Calculated properties

Within r2SCAN, the Ba1 O6 Te1 Zr1(0001) surface in P-31c, no. 163 (remark: may be polar) is found to have a surface energy γ of 1.70 J/m².
As measured, Cu1 O8 W2 Y1 (P2/c) has a volume of 12.21 Å³/atom (diffraction). Within HSE06, Cu1 O8 W2 Y1 in P2/c, no. 13 (no spin) is found to have a volume per atom of 12.4 Å^3/atom.
Within B3LYP, Ba7NiTa16O48 in Cm (no spin) is found to have a volume per atom of 15.9 Å^3/atom.
Mg1 Sb3 Zn3 in R-3, no. 148 was studied in r2SCAN+rVV10, where its total magnetic moment per atom equals 0.00 Bohr magnetons per atom.
Within HSE06, double perovskite strontium aluminum tantalate in Fm-3m, no. 225 is found to have a Nv*K* (electrons, HSE06) of 1.9, a me* (HSE06, lightest direction) of 0.97 m0, a largest principal electron effective mass (HSE06) of 0.97 m0, a min[E_CB2(k) − E_CB1(k)] for k near the CBM (HSE06) of 0.00 eV, an assured HSE06 conduction-band complexity factor of 1.9 and an assured electron density-of-states effective mass (HSE06) of 1.50 m0.
Within r2SCAN+rVV10, the C1 Cr2 Si2 Th1(001) surface in P4/mmm, no. 123 is found to have a WF of 2.97 eV.
Au1 La4 O18 Si5 in P1, no. 1 was studied in r2SCAN, where its calculated energy gap equals 1.19 eV.
In experiments on the (100) surface of Ga2O3 (C2/m), the electron affinity is 4 eV (single crystal, (100) face, photoemission spectroscopy). Within HSE06, as a correction to r2SCAN, the monoclinic gallium oxide(100) surface is found to have an electron affinity χ calculated with HSE06 of 3.89 eV and an E_vac − E_VBM (HSE06) of 8.06 eV.
Within r2SCAN, Co1 Sb2 Sc3 in Pnma, no. 62 is found to have a volume per atom of 21.3 Å^3/atom.
Mg1 O48 Si24 in P1, no. 1 (no spin) was studied in r2SCAN, where its calculated minimum direct band gap equals 3.22 eV.
Within r2SCAN+rVV10, Cu1 Po31 Tb32 in Pm-3m, no. 221 (remark: 4f moments left out) is found to have a total magnetic moment per atom of 0.00 Bohr magnetons per atom.
Within r2SCAN, F6 K2 Mg1 Zn1 in Fm-3m, no. 225 is found to have a shear modulus μ of 45 GPa and an E of 113 GPa.
Within r2SCAN+rVV10, Pd1 Ti3 Zn2 in P4/mmm, no. 123 is found to have a volume per atom of 15.3 Å^3/atom.
TiTa2W2Cu2 in I4/mmm was studied in r2SCAN, where its B0 equals 193 GPa.
Within r2SCAN, N4 O2 Ti9 in P-3c1, no. 165 is found to have a total magnetic moment per atom of 0.00 Bohr magnetons per atom.
Be17 Zr2 in R-3m, no. 166 was studied in RPBE (remark: +2.38 eV and +2.20 eV on other faces), where its DFT-RPBE ΔΔE_ads(H − S) equals 1.79 eV.
The (0001) surface of Ti2Ge in P-62m was studied in r2SCAN, where its surface energy γ equals 2.04 J/m².
The (20-1) surface of Cu4GaAl3(SO4)8 in C2/m was studied in r2SCAN, where its surface energy γ equals 0.35 J/m².
Within r2SCAN, Cd5 Se4 Te1 in I-4m2, no. 119 is found to have a shallow-donor binding energy in the hydrogenic effective-mass approximation of 12.1 meV, an effective Bohr radius of a hydrogenic donor of 57.1 angstrom and a static dielectric constant for point-charge screening of 10.4.
Within the study of a defect (r2SCAN, along one configuration coordinate), the Mn_{Al} defect in Al17 N3 O21 in P1, no. 1 is found to have a defect luminescence FWHM at 300 K of 0.84 eV and a HR factor of the defect of 15.3.
Au1 Ga3 Nd1 in I4mm, no. 107 was studied in r2SCAN, where its B0 equals 93 GPa.
N8 Sc5 Ti3 in R-3m, no. 166 was studied in r2SCAN+rVV10, where its crystallographic density Dx equals 4.76 g/cm³, its signed distance to the hull of all other phases (positive above) equals 4 meV atom⁻¹, its cohesive energy per atom equals 6.81 eV per atom and its DOS at the Fermi level equals 0.27 per eV per atom.
Ba1 Pd1 Si1 in P2₁3, no. 198 was studied in MS2, where its calculated energy gap equals 0.00 eV.
Within r2SCAN, the (10-10) surface of CaNi2Zn3 in P6/mmm (no spin) is found to have a WF of 3.90 eV.